Computed values

| formula | space group | system | experiment | functional | result |
|---|---|---|---|---|---|
| In3La | Pm-3m | - | - | LDA | lowest zone-centre optic mode frequency (negative when imaginary) 74.93 1/cm |
| AsAuBiCl | R3m | - | - | PBE+D3(BJ) | lowest zone-centre optic mode frequency (negative when imaginary) -40.79 1/cm |
| GaIn2N3 | P3m1 | - | - | r2SCAN | unit-cell parameter a 3.420 Å; unit-cell parameter c 8.430 Å; ρ_calc 6.638 g/cc; average nearest-neighbour interatomic distance 2.050 Å |
| Cd2HgSe3 | I-4m2 | - | - | SevenNet-0 (machine-learned potential) | lowest zone-centre optic mode frequency (negative when imaginary) 25.23 1/cm |
| HfTiCSi | Pmn21 | -2.4% biaxial strain in the (001) plane | - | SCAN | cell volume per atom 13 Å³ per atom |
| PbS2Sn | R-3m | ε_biax = +0.5% in the (11-20) plane | - | LDA | cell volume per atom 24 Å³ per atom |
| rutile O2Ti | - | - | volume 10.38 Å³/atom (diffraction) | PBE+U | cell volume per atom 11 Å³ per atom |
| GeHf3N8Sn4 | Pm | ε_biax = -0.5% in the (100) plane | - | PET-OMat-S (machine-learned potential) | cell volume per atom 17 Å³ per atom |
| Bi4LaPt4Y3 | Cm | ε_biax = +2.4% in the (001) plane | - | PET-OMAD-S (machine-learned potential) | strain energy E_s 13.35 meV per atom; average in-plane stress (σ_xx + σ_yy)/2 (tensile > 0) 3.377 GPa |
| GePt2Si | Pmc21 | uniaxial strain ∥ [010]: -1.5% | - | MACE-MPA-0 (machine-learned potential) | strain energy E_s 1.561 meV per atom; longitudinal stress in uniaxial tension (+) or compression (−) -2.033 GPa |
| AsB2Sb | P-4m2 | - | - | r2SCAN | G_H 108.3 GPa; Young's modulus (Voigt–Reuss–Hill average) 249.5 GPa; C11 274.0 GPa; C12 18.96 GPa; C13 62.33 GPa |
| AlAs4Ga3 | P-4m2 | (001) biaxial strain, ε_∥ = +2%, ε_⊥ = 0 | - | PBEsol | strain energy E_s 8.705 meV per atom; average in-plane stress (σ_xx + σ_yy)/2 (tensile > 0) 2.948 GPa |